DFT results

* niobium telluride (NbTe₃), substitutional Zr on the Nb site in a sheet, 1/8 substitution: DFT (r2SCAN) ΔE_sub -1.20 eV
* titanium oxide (Ti₅O) (space group C2/c), neutral Ti monovacancy (site 2 of 3), supercell size: 36 atoms: optB88-vdW electronic DOS in a window of about ±0.4 eV centered on the Fermi energy 0.966 states/eV per atom
* intermetallic MgSc₅Cu₄Ni₂ (space group Cm): PET-OMat-S (machine-learned potential) E_form -0.32 eV per atom
* intermetallic Cr₅Fe₃(010) slab (space group Cmmm), 3.9 Å thick film: MEAM (force field) surface energy γ 2.24 J m⁻²
* intermetallic NbPtPd₄ (space group Cmmm): DFT (r2SCAN) cell length a 3.941 angstrom, b-axis length 11.72 angstrom, unit-cell parameter c 3.974 angstrom
* CsBiO2 (space group C2/c), Pb substituting for Bi, 1 in 8: WC (remark: doubtful: it includes the strain energy of another functional's geometry) ΔE_sub 1.10 eV
* Sc2PdSi2, (100) film, about 13 Å thick (on the ordered crystal's own axes): HISS calculated Eg 0.00 eV
* intermetallic NbFeIrAl (space group F4̄3m), neutral Ir-on-Nb antisite defect, supercell size: 32 atoms: DFT (r2SCAN) electronic DOS in a window of about ±0.4 eV centered on the Fermi energy 0.539 states/eV per atom, spin polarization near the Fermi level 17.12 %, total magnetic moment per cell 8.705 Bohr magnetons, largest single-site spin moment (m_max) 1.962 Bohr magnetons
* rubidium lithium zinc oxide (RbLiZnO₂) (space group I4̄m2), (100) face, 5.2 Å thick film: hybrid DFT (HSE06) nearest-neighbor distance averaged over all atoms 2.047 angstrom, film thickness t from the outermost nuclear positions 4.123 angstrom, separation of the closest pair of atoms 1.805 angstrom
* iridium silicide (Ir₃Si₂) (space group P3̄m1), substitutional Cu on the Ir site (11-fold site), 1/18 substitution: BEEF-vdW electronic DOS in a window of about ±0.4 eV centered on the Fermi energy 0.244 states/eV per atom
* Ga₂Al₂Te₃Se₃ (space group P1): hybrid DFT (HSE06) atomic volume 28.4 Å3/atom
* hafnium zirconium niobium nitride (HfZr₃NbN₅) (space group R3m), neutral interstitial O atom, 30 atoms per supercell, pure elements as reference: DFT (r2SCAN) defect formation enthalpy ΔHf -0.88 eV
* strontium zirconium titanium oxide (Sr₂ZrTiO₆) (space group I4/m), neutral O monovacancy (4-fold site), supercell size: 30 atoms: DFT (r2SCAN) mean outward displacement of first-shell atoms from the defect site 0.054 angstrom, greatest distance moved by any host atom 0.117 angstrom
* intermetallic Pd₃NiZn₂(010) slab (space group Cmmm), 12.7 Å thick film: hybrid DFT (HSE06) (remark: doubtful) vacuum work function 4.45 eV
* intermetallic La₂GaAl₇ (space group P4̄m2), substitutional Tl on the Al site (site 3 of 5), with 14.3% thallium: MS-PBEl electronic DOS in a window of about ±0.4 eV centered on the Fermi energy 0.504 states/eV per atom
* FeSb₂ (iron diantimonide) (space group Pnnm), (001) face, 6.2 Å thick film: DFT (r2SCAN) (remark: doubtful: the average over energy may be far from the value at the Fermi level itself, and can even change the other way) electronic DOS in a window of about ±0.2 eV centered on the Fermi energy 0.807 states/eV per atom
* LaSbO₄ (lanthanum orthoantimonate) (space group C2/c), (001) face, 8.2 Å thick film: SevenNet-0 (machine-learned potential) surface energy γ 0.93 J m⁻²
* intermetallic Pt₄Cu₂Al₉ (space group P1̄), substitutional Li on the Cu site, 1/4 substitution: r2SCAN+rVV10 ΔE_sub 0.69 eV
* PdAu3In (space group Cmcm), (110) surface, 8.0 Å film: DFT (r2SCAN) electronic DOS in a window of about ±0.2 eV centered on the Fermi energy 0.352 states/eV per atom
* yttrium nickel antimonide (YNi₂Sb₂), (100) film, roughly 9 angstroms thick, using the ordered phase's crystallographic axes: DFT (PBEsol) vacuum work function 4.22 eV
* intermetallic La₂PdAl₂ (space group C2/m): DFT (r2SCAN) cell length a 10.90 angstrom, b-axis length 4.732 angstrom, unit-cell parameter c 10.30 angstrom, calculated density 6.013 g/cc, nearest-neighbor distance averaged over all atoms 2.810 angstrom, conventional-cell β 114.4 °
* intermetallic Sr₃Au₂Ga₄(010) slab (space group C2/m), 4.5 Å thick film: DFT (PBEsol) surface energy γ 0.88 J m⁻²
* SnPtGe (space group F-43m), Al substituting for Ge, 1 in 8: r2SCAN+SOC (remark: doubtful: it includes the strain energy of another functional's geometry) ΔE_sub -1.21 eV
* L12 Ni3Fe (space group Pm-3m): hybrid DFT (HSE06) electronic DOS in a window of about ±0.4 eV centered on the Fermi energy 0.257 states/eV per atom, spin polarization near the Fermi level -16.20 %, largest single-site spin moment (m_max) 3.529 Bohr magnetons; vs experimental value: ordered moment 2.97 μB (for Fe, neutron diffraction)
* NiCu4, (110) film, about 8 Å thick ({210} on the underlying cubic axes), with Ir for the outermost Cu: hybrid DFT (HSE06) total magnetic moment per atom 0.37 Bohr magnetons per atom
* iridium rhodium copper silicide (IrRhCuSi) (space group F4̄3m), substitutional Pd on the Cu site, 1/8 substitution: DFT (PBEsol) electronic DOS in a window of about ±0.4 eV centered on the Fermi energy 0.526 states/eV per atom
* sodium cadmium arsenide (NaCd₄As₃) (space group R3̄m), substitutional Ga on the Cd site (4-fold site), 1/16 substitution: DFT (r2SCAN) ΔE_sub 0.40 eV
* petedunnite (CaZnSi₂O₆) (space group C2/c): RS-DDH calculated largest Eg near the Fermi energy 7.626 eV, calculated E_gap (HOMO-LUMO) 7.626 eV
* In₆AlP₆Sb (space group R3m), neutral In monovacancy (site 3 of 6), supercell size: 42 atoms: DFT (PBEsol) (remark: doubtful: it relaxed to a cell whose proportions differ from the given one's by over 8%) total magnetic moment per cell 0.555 Bohr magnetons, largest single-site spin moment (m_max) 0.049 Bohr magnetons
* platinum germanide (Pt₅Ge) (space group C2/m), (110) face, 13.4 Å thick film: BEEF-vdW (remark: doubtful: it includes the strain energy of another functional's geometry) surface energy γ 1.33 J m⁻²
* lithium thallium chloride (Li₂TlCl₃) (space group Immm), (010) face, 12.8 Å thick film: HISS calculated Eg 4.82 eV
* KPrTe4 (space group P4/nbm), (100) surface, 10.2 Å film: GAM electronic DOS in a window of about ±0.2 eV centered on the Fermi energy 1.488 states/eV per atom, largest single-site spin moment (m_max) 2.304 Bohr magnetons